HfTi4N5 (Immm), at 8 GPa / PBE+SOC / near-Fermi-level density of states (DOS, window half-width ≈ 0.2 eV) 0.401 states/eV per atom
Pt₆InP (P4/mmm, tetragonal) / PET-MAD-S 1.6 (machine-learned potential) / lowest optical phonon frequency at Γ (imaginary shown as negative) -211.6 1/cm
hexagonal Mg₂Ni, +1% biaxial strain in the (11-20) plane, other dimensions held / GGA-PBEsol / mean distance to the closest neighbouring atom 2.630 Å / shortest Ni–neighbor distance in the first coordination shell 2.570 Å / distance from Ni to its farthest first-shell neighbor 2.675 Å
Cr₂F₃Cl₃, nanosheet, +0.8% uniaxial strain in its plane, at right angles to a shortest lattice vector / GGA-PBEsol / net spin moment 0.75 Bohr magnetons per atom
ZrW (Cmmm, orthorhombic), on the lattice of ZrTa / GGA-PBEsol / near-Fermi-level density of states (DOS, window half-width ≈ 0.2 eV) 1.351 states/eV per atom / Fermi velocity averaged over the Fermi surface 4.688 10⁵ m/s / Voigt–Reuss–Hill shear modulus 38.94 GPa / Hill Young's modulus EH 106.4 GPa / Poisson's ratio (Hill) 0.366 / longitudinal sound speed in the polycrystalline material 3.958 km/s
t-zirconia, -2% biaxial strain in the (110) plane / HSE06@PBE / calculated energy gap 5.94 eV [lab value: unstrained ZrO2 (tetragonal, P42/nmc): band gap 5.8 eV]
CsKH₄SO₅ (Cm, monoclinic) / GGA-PBE (remark: doubtful) / hole effective mass mh* harmonically averaged over directions 3.616 m0
Sn₄GeC₃ (P-43m, cubic) / WC (remark: doubtful: it includes the strain energy of another functional's geometry) / ΔHf 0.82 eV atom⁻¹
sodalite-type tetracalcium trialuminate, -3% biaxial strain in the (001) plane, other dimensions held / GGA-PBE / hole effective mass mh* harmonically averaged over directions 3.972 m0 / avg. in-plane stress (+ = tension) -6.918 GPa
LuNbO₄ (lutetium niobate) (P-4m2, tetragonal), at 7.5 GPa / PET-OMat-S (machine-learned potential) / average volume per atom 11.0 A^3/atom
YInGaN₃ (I4mm, tetragonal) / SevenNet-l3i5 (machine-learned potential) / lowest optical phonon frequency at Γ (imaginary shown as negative) -240.8 1/cm
In₂O (indium suboxide) (Pn-3m, cubic) / r²SCAN / average volume per atom 21.1 A^3/atom
ordered Mg₀.₅Zn₀.₅O (Cm, monoclinic), +1.5% biaxial strain in the (001) plane / PET-OMAD-S+D3(BJ) (machine-learned potential) / E(ε) − E(0) 2.735 meV/atom / avg. in-plane stress (+ = tension) 2.495 GPa
Cs₂PbSnBr₆ (P4/mmm, tetragonal), +2.4% biaxial strain in the (110) plane / PET-OMat-S (machine-learned potential) / E(ε) − E(0) 4.217 meV/atom / avg. in-plane stress (+ = tension) 0.645 GPa
CdHgSSe (P3m1, trigonal), at 4 GPa / LAK / average volume per atom 27.1 A^3/atom
InGa₂As₂Sb (I-4m2, tetragonal), +3.6% shear strain between [110] and [001] / GGA-PBEsol / lowest optical phonon frequency at Γ (imaginary shown as negative) 52.39 1/cm
Hf₂CS MAX phase (P6₃/mmc, hexagonal) / r²SCAN / average volume per atom 14.8 A^3/atom
LiH (lithium hydride) (Fm-3m, cubic) / GGA-PBE / average volume per atom 8.0 A^3/atom [lab value: volume 8.45 Å³/atom (diffraction)]
MgGa₂O₄ (magnesium gallate) (I4/mmm, tetragonal) / SevenNet-l3i5 (machine-learned potential) / lowest optical phonon frequency at Γ (imaginary shown as negative) -327.2 1/cm
CsCl-type lithium auride (Pm-3m, cubic) / GGA-PBE / near-Fermi-level density of states (DOS, window half-width ≈ 0.2 eV) 0.245 states/eV per atom
HfMoCSi (R3m, rhombohedral) / PET-MAD-S 1.6 (machine-learned potential) / elastic constant C44 97.26 GPa / Poisson's ratio (Hill) 0.296 / longitudinal sound speed in the polycrystalline material 5.836 km/s / polycrystalline transverse sound velocity 3.143 km/s / Debye temperature (elastic) 432.6 K
YSc₄GaN₆ (Cmmm, orthorhombic), +1.6% biaxial strain in the (010) plane / HSE03 / calculated lowest direct band-gap energy E_dir 1.305 eV
TaNb₅N₆ (C2/m, monoclinic) / MACE-MPA-0 (machine-learned potential) / lowest optical phonon frequency at Γ (imaginary shown as negative) 101.1 1/cm
ordered MoS₀.₅Se₁.₅, nanosheet, +3.2% uniaxial strain along a shortest lattice vector, other dimensions held / GGA-PBEsol / E(ε) − E(0) 10.64 meV/atom / uniaxial stress (tension positive) 3.494 N/m
BiScAl₂O₆ (R3, rhombohedral) / GGA-PBE / average volume per atom 10.7 A^3/atom
YCr₆Ge₆ (P6/mmm, hexagonal) / GGA-PBE / average volume per atom 14.4 A^3/atom
LiAlSn₂As₄ (I-4, tetragonal), at 3 GPa / PBE0@PBE / calculated lowest direct band-gap energy E_dir 1.930 eV
indium antimonide-IV (Cmcm, orthorhombic), +1.6% uniaxial strain along [001] / GGA-PBEsol / average volume per atom 27.3 A^3/atom [lab value: unstrained InSb (F-43m): volume 34.12 Å³/atom (diffraction)]
Sb₃V₃N₈ (Pm, monoclinic) / GGA-PBE / mass density 4.348 g cm⁻³ / mean distance to the closest neighbouring atom 1.881 Å / a-axis lattice constant 7.930 Å / lattice parameter b 3.223 Å / cell length c 9.433 Å / conventional unit cell angle β 93.52 degrees
cubic molybdenum trioxide / r²SCAN / compression modulus 230 GPa
Si2GeSn (P-4m2) / DFT-LDA / lowest optical phonon frequency at Γ (imaginary shown as negative) 70.85 1/cm
BaPbZr₂O₆ (Pmm2, orthorhombic), +1.6% uniaxial strain along [001], other dimensions held / LAK / calculated energy gap 4.08 eV